When hafnium tungsten nitride (HfWN2) (P-6m2) is calculated with PET-OMat-S (machine-learned potential), the volume is 11.1 Å³ per atom.

We ran WC on aluminum and found that its volume is 16.1 Å³ per atom. In the lab, it shows a volume of 16.41 Å³/atom (diffraction).

We ran HSE on ScInN2 (P3m1) (+1.2% biaxial strain in the (0001) plane) and found that its computed band gap is 2.31 eV.

When BrCl2K3 (P-6m2) is calculated with PBE+D3(BJ), the volume is 32.4 Å³ per atom.

When La2S2Te (I4/mmm) (at 4 GPa) is calculated with GGA-PBEsol, the computed band gap is 0.87 eV.

When lithium scandium indium oxide (Li2ScInO4) (I-4m2) is calculated with r²SCAN, the lowest optical phonon at the zone centre (negative if imaginary) is 133.7 cm⁻¹.

We ran GGA-PBE on scandium niobate (Cmmm) (+2.4% (010) biaxial strain) and found that its computed band gap is 2.01 eV. In the lab, unstrained ScNbO4 (monoclinic wolframite-type, P2/c) shows a band gap of 4.8 eV (powder, UV-vis diffuse reflectance).

We ran r²SCAN on H6LaO6Y (P-6) (-1.2% (0001) biaxial strain) and found that its electron effective mass is 0.59 electron masses.

When magnesium zinc oxide (MgZn2O3) (P3m1) (-0.75% (0001) biaxial strain) is calculated with PBE+D3(BJ), the volume is 11.9 Å³ per atom.

We ran r²SCAN on silver indium tungstate (P2/c) and found that its volume is 12.6 Å³ per atom. Measurements on AgInW2O8 (P2/c) find a volume of 12.95 Å³/atom (diffraction).

We ran RPBE on Pt4GeSi3 (Pm) and found that its volume is 16.1 Å³ per atom.

We ran r²SCAN on manganese cobalt nitride (Mn2Co2N) (P4/mmm) (+2% (110) biaxial strain) and found that its density of states within about 0.2 eV of the Fermi level is 0.568 states/eV per atom, its spin polarisation near the Fermi level is -22.62 % and its largest spin moment on one atom is 3.164 μB.

We ran GGA-PBEsol on intermetallic Mn3Fe5 (Cmm2) and found that its formation energy is 0.05 eV per atom.

When S7SeSn4 (R3m) is calculated with SevenNet-l3i5 (machine-learned potential), the volume is 24.9 Å³ per atom.

We ran MACE-MPA-0 (machine-learned potential) on In3P2Sb (Imm2) and found that its volume is 29.3 Å³ per atom.

When tantalum diselenide (P63/mmc) (at 2 GPa) is calculated with PBE+D3(BJ), the resistivity times mean free path, ρλ (along c) is 41.76 10⁻¹⁶ Ω m².